Computed values

Within SevenNet-l3i5 (machine-learned potential), petedunnite (ZnCaSi2O6) is found to have a mean atomic volume of 11.6 Å3/atom. In the lab, it shows a volume of 11.10 Å³/atom (298 K, diffraction).

Within LDA, TaZrTe4 (P-3m1) is found to have a mean atomic volume of 25.9 Å3/atom.

Sn4Rh2Eu (Cmcm) was studied in PBE+U, where its mean atomic volume equals 22.9 Å3/atom.

In2CO (P-6m2) was studied in PBEsol, where its mean atomic volume equals 15.3 Å3/atom.

ScIn3Cu4O8 (C2/m) was studied in MACE-MPA-0+D3(BJ) (machine-learned potential), where its mean atomic volume equals 13.7 Å3/atom.

Sc2PbB2O7 (R32) (-1% [0001] uniaxial strain) was studied in PBE, where its mean atomic volume equals 17.1 Å3/atom.

Within Stillinger-Weber (force field), ZnCdSeTe (R3m) (+1.6% isotropic strain within the (0001) plane) is found to have a mean atomic volume of 28.7 Å3/atom.

Within r2SCAN, In2O (Pn-3m) is found to have a mean atomic volume of 21.3 Å3/atom.

Within PBEsol, Ni2La2Mg (P4/mbm) (+2% isotropic strain within the (001) plane) is found to have a mean atomic volume of 22.0 Å3/atom.

Within AM05, FeF2 (P42/mnm) (remark: not the ground state) is found to have a mean atomic volume of 12.0 Å3/atom. In the lab, FeF2 (P42/mnm) shows a volume of 12.17 Å³/atom (diffraction).

NaLi5Cl6 (C2/m) was studied in LDA, where its mean atomic volume equals 16.2 Å3/atom.

Within rigid-ion Morse (force field), t-ZrO2 (-0.5% [110] uniaxial strain) (remark: doubtful) is found to have a mean atomic volume of 11.0 Å3/atom. Measurements on unstrained ZrO2 (P42/nmc) find a volume of 11.16 Å³/atom (diffraction).

Within BLYP, Al3Mn (Pm-3m) is found to have a mean atomic volume of 15.0 Å3/atom.

wurtzite-derived beta-GaCuO2 (-0.5% isotropic strain within the (100) plane) was studied in PET-OMat-S (machine-learned potential), where its mean atomic volume equals 12.3 Å3/atom. When unstrained GaCuO2 (Pna21) is measured, the volume is 11.90 Å³/atom (293 K, diffraction).

Within r2SCAN, zinc blende AlAs (F-43m) (+0.75% isotropic strain within the (001) plane) is found to have a mean atomic volume of 23.1 Å3/atom. In the lab, unstrained AlAs (F-43m) shows a volume of 22.67 Å³/atom (diffraction).

Within PBE, Na2CuSbO4 (P-6m2) is found to have a mean atomic volume of 14.3 Å3/atom.

Zn4Se3Te (P3m1) was studied in SevenNet-l3i5 (machine-learned potential), where its mean atomic volume equals 25.2 Å3/atom.

Within PBE, PbRe2 (I4/mmm) is found to have a mean atomic volume of 19.3 Å3/atom.

In5PAs4 (R3m) was studied in GFN1-xTB (tight binding), where its mean atomic volume equals 27.8 Å3/atom.

Cr2CdSiO6 (P-3m1) was studied in MACE-MPA-0 (machine-learned potential) (remark: doubtful: it relaxed to a cell whose proportions differ from the given one's by over 8%), where its mean atomic volume equals 14.2 Å3/atom.

Within PET-MAD-S 1.6+D3(BJ) (machine-learned potential), lonsdaleite (C) (P63/mmc) (at 2 GPa) is found to have a mean atomic volume of 5.6 Å3/atom. In the lab, C (P63/mmc) at ambient pressure shows a volume of 5.56 Å³/atom (diffraction).

Within RPBE, SnRbI3 (Pm-3m) is found to have a mean atomic volume of 52.8 Å3/atom. In the lab, SnRbI3 (Pnma) shows a volume of 41.84 Å³/atom (diffraction).

Within SevenNet-0+D3(BJ) (machine-learned potential), ZnSn2MgO4 (P4mm) is found to have a mean atomic volume of 14.0 Å3/atom.

CuPbO2 (P4/nmm) was studied in rev-vdW-DF2, where its mean atomic volume equals 15.9 Å3/atom.

SrAl2TiO6 (P4/mmm) was studied in r²SCAN+rVV10, where its mean atomic volume equals 9.7 Å3/atom.

Within PBE, Zr2Hf5N7 (C2/m) (under 9 GPa pressure) is found to have a mean atomic volume of 11.4 Å3/atom.

rock-salt AgBr (Fm-3m) (at 2 GPa) was studied in SevenNet-l3i5 (machine-learned potential), where its mean atomic volume equals 24.0 Å3/atom. In the lab, AgBr (Fm-3m) at ambient pressure shows a volume of 24.04 Å³/atom (diffraction).

Within PBE, TiW2ZrSi4 (Pmm2) is found to have a mean atomic volume of 15.7 Å3/atom.

Sn2Fe3La (P6/mmm) (+0.8% isotropic strain within the (0001) plane) was studied in PBE, where its mean atomic volume equals 19.7 Å3/atom.

CuRuTaTi (F-43m) (under 6 GPa pressure) was studied in PBE, where its mean atomic volume equals 14.8 Å3/atom.

Within LDA, IrLiCs2C6N6 (Fm-3m) (+1.2% isotropic strain within the (001) plane) is found to have a mean atomic volume of 18.3 Å3/atom. Experimentally, unstrained IrLiCs2C6N6 (Fm-3m) has a volume of 19.25 Å³/atom (diffraction).

Ga3AlAs4 (P3m1) (+1.2% uniaxial strain along [0001]) was studied in PBEsol, where its mean atomic volume equals 23.2 Å3/atom.